Simulation summary

| formula | space group | system | measured | theory | remark | calculated E_g [eV] |
|---|---|---|---|---|---|---|
| monoclinic ordered PbS0.625Se0.125Te0.25 | P2/m, #10 | +1.5% uniaxial strain parallel to [001] | - | HSE | - | 0.56 |
| trigonal BaZrPd2Sb2 | P-3m1, #164 | +3% (0001) biaxial strain, out-of-plane dimension fixed | - | PBEsol+DMFT | - | 0.00 |
| triclinic C24H22N2O4 | P-1, #2 | - | - | HSE06+D3(BJ) | - | 2.52 |
| CoAlGe | Imma | - | - | vdW-DF3-opt2 | - | 0.00 |
| Ti2AlC MAX phase | P63/mmc, #194 | +4.5% (10-10) biaxial strain | unstrained Ti2AlC (MAX phase, P63/mmc): band gap = 0 eV (a metal, no gap) | AM05 | - | 0.00 |
| orthorhombic CuAg3Mo2Te8 | F222, #22 | +2% (010) biaxial strain | - | CAM-B3LYP | - | 2.91 |
| monoclinic Ni2Se3 | P21/m, #11 | in the unit cell of Ti2Se3 | - | HSE | - | 0.00 |
| A15 triniobium aluminide | - | at 1.5 gigapascals | Nb3Al (Pm-3n) at ambient pressure: band gap = 0 eV (a metal, no gap) | r2SCAN+SOC | - | 0.00 |
| tetragonal Rb2WBr2I4 | I4/mmm, #139 | - | - | HSE | doubtful: a missing or small moment may come from starting with too little spin, or none | 0.47 |
| monoclinic copper germanium sulfide | Cc, #9 | -3% (100) biaxial strain | unstrained Cu2GeS3 (Cc): band gap = 1.59 eV (exciton photoluminescence) | GLLB-SC | - | 1.36 |
| Ir7Ga3 | C2/m | on the lattice of Co7Ga3 | - | GAM | - | 0.00 |
| hexagonal RbCaLuF6 | P-6, #174 | - | - | HSE | - | 9.47 |
| monoclinic Y2SnTe4 | Cm, #8 | at 0.5 gigapascals | - | revM06 | - | 2.39 |
| C7Cl5N | Pc | - | - | GW (G₀W₀@r2SCAN) | - | 5.45 |
| tetragonal MgLiP | P4/nmm, #129 | - | MgLiP (cubic MgAgAs type (C1b, half-Heusler), F-43m): band gap = 2.3 eV (powder, 300 K, UV-Vis diffuse reflectance) | HSE12 | - | 0.63 |
| hexagonal ordered Sn2CTe0.5Se0.5 | P-6m2, #187 | at 9 gigapascals | - | HISS | - | 0.00 |